compound, symmetry, functional, remark, result, lab value
triclinic AsSI, P1̄, vdW-DF, -, electron effective mass 0.51 m_e, -
tetragonal Sr₂LiAuO₄, P4/mmm, HSE, -, formation energy -1.92 eV/atom, -
trigonal BaVO₃, P3̄m1, OFR2, -, density of states within about 0.4 eV of the Fermi level 0.358 states/eV per atom, -
Ga5AgSeS7, R3m, r²SCAN, -, volume 19.6 Å³/atom, -
hexagonal Y₂HfCu₆, P6/mmm, GGA-PBEsol, without LO-TO splitting, highest zone-center phonon 261 cm-1, -
rhombohedral BaAgCu₂, R3̄m, MS-PBEl, -, density of states within about 0.2 eV of the Fermi level 0.427 states/eV per atom; mean Fermi velocity 5.543 10⁵ m/s, -
Ag2CuInS4, I-42m, PET-OMat-S (machine-learned potential), -, bulk modulus 61 GPa, -
tetragonal Ce₂O₂Te, I4/mmm, GGA-PBEsol, -, volume 20.0 Å³/atom, volume = 21.38 Å³/atom (diffraction)